According to PBEsol, L12 Fe3Ge has a DOS within ~0.2 eV of EF of 0.760 states/eV per atom, a Fermi velocity averaged over the Fermi surface of 2.362 10⁵ m/s, a spin polarization P close to the Fermi level of -63.01 % and a largest local magnetic moment (spin contribution) of 2.103 μB. As measured, it has an ordered moment of 2.2 μB (for Fe, by magnetisation measurements). At the WC level, scandium(III) telluride in R-3 shows a cell volume per atom of 29.1 A^3/atom. As measured, Sc2Te3 (Fddd) has a volume of 29.41 Å³/atom (298 K, diffraction). At the rev-vdW-DF2 level, Y incorporated on the La sublattice (Y_La) (site 1 of 2) in α-La2W2O9 (1 out of 4) shows a calculated widest band gap in the vicinity of the Fermi level of 2.946 eV and a calculated energy of the lowest unoccupied state relative to the highest occupied state of 2.946 eV. At the PET-OMAD-S (machine-learned potential) level, As incorporated on the Si sublattice (As_Si) (5-fold site) in Y2NbIr4Si3 in P-4m2 (1 out of 12) shows a substitutional energy of 0.84 eV. At the r²SCAN level, CaMgRu2O6 in P312 (remark: not the ground state; doubtful) shows an enthalpy of formation of -1.86 eV atom⁻¹. According to PBEsol, PbSn4Se5 in C2/m has a minimum optical phonon frequency ω_min at the Γ point (imaginary modes negative) of 29.55 cm-1. At the BEEF-vdW level, I incorporated on the Te sublattice (I_Te) in Zr3Te2 in I4/mmm (1 out of 10) shows a DOS within ~0.4 eV of EF of 0.737 states/eV per atom. According to MACE-MPA-0 (machine-learned potential), Si incorporated on the Al sublattice (Si_Al) in Ti6RuAlC4 in P-6m2 (1 out of 4) has a substitutional energy of -0.24 eV. At the PBEsol level, Ti incorporated on the Al sublattice (Ti_Al) (site 1 of 2) in InYAl2N4 in P3m1 (+3% biaxial strain in the (0001) plane (indexed on the ordered cell), 1 in 8) (remark: doubtful: the moment doesn't fit the electron count, so bands are partly filled on this k-mesh) shows a net spin magnetization integrated over the cell of 0.556 μB and a largest local magnetic moment (spin contribution) of 0.154 μB. At the HSE06 level, Ca6PtO8 in Fm-3m shows a calculated widest band gap in the vicinity of the Fermi level of 3.640 eV and a calculated energy of the lowest unoccupied state relative to the highest occupied state of 3.640 eV. At the HSEsol level, the Pb2HfRuO6 (100) surface in I4/m (film thickness 11.3 Å) (remark: doubtful: the cell may not be fully relaxed) shows a calculated energy gap of 1.20 eV. According to HSE06, neutral antisite Sb on the Sc sublattice (Sb_Sc) in Sc2GeSb2Te7 in P-3m1 (supercell size: 36 atoms) has a calculated widest band gap in the vicinity of the Fermi level of 0.517 eV and a calculated energy of the lowest unoccupied state relative to the highest occupied state of 0.517 eV. According to r²SCAN, vanadium incorporated on the Si sublattice in Hf5Si3 in P63/mcm (1 out of 12) has a DOS within ~0.4 eV of EF of 0.539 states/eV per atom. At the PBEsol+D3 level, HgSbP in P3m1 shows a DOS within ~0.2 eV of EF of 0.294 states/eV per atom and a Fermi velocity averaged over the Fermi surface of 9.598 10⁵ m/s. According to r²SCAN, Pd5Se in P-1 has a bulk elastic modulus of 157 GPa. According to r²SCAN, the B5P2AsSb2 (010) surface in Imm2 (film thickness 3.4 Å) has a valence band maximum below the vacuum level of 5.28 eV. At the BEEF-vdW level, the PtAu4 (101) surface in I4/m (film thickness 6.9 Å) shows a DOS within ~0.2 eV of EF of 0.337 states/eV per atom. At the PBEsol level, the VPtB (001) surface in Cmcm (film thickness 4.4 Å) shows a WF of 5.00 eV. At the HSE06 level, As substituting for O (site 1 of 3) in theta-Al2O3 in C2/m (1 in 36) shows a unit-cell edge length a of 11.83 angstrom, a b-axis lattice constant of 2.920 angstrom, a c-axis lattice parameter of 5.745 angstrom, an average of the 3 shortest interatomic distances from the doping site of 2.368 angstrom and a lattice volume change on a per-atom basis of 2.847 %. At the PBEsol level, a neutral interstitial H atom (H_i) in C14 Be2W (supercell size: 36 atoms) shows a DOS within ~0.4 eV of EF of 0.217 states/eV per atom. According to r²SCAN, neutral antisite Mo on the Ge sublattice (Mo_Ge) (next to 2 Ge and 8 Nb) in Nb4MoGe3 in C2/c (32-atom supercell, referenced to the pure elements) has a formation energy of 1.94 eV. According to M06-SX, NaCl-type magnesium selenide has an E_onset (α = 10 μm⁻¹) of 4.859 eV, a reflectance at 589 nm of 17.57 %, a real part of the complex refractive index at 589 nm of 2.443, an extinction coefficient at 589 nm of 0.000, a real part of the complex refractive index at 193 nm of 3.655 and an extinction coefficient at 193 nm of 2.022. When it is measured, the refractive index is 2.44 (rock salt, at 589 nm). At the PET-OMat-S (machine-learned potential) level, Ti8FeCo3In4 in P1 shows a polycrystalline transverse sound velocity of 2.425 km/s and an elastic Debye temperature θD of 315.2 K. According to HSE06, the InBiS2 (010) surface in C2/m (film thickness 7.4 Å) has a conduction band minimum below the vacuum level of 4.37 eV.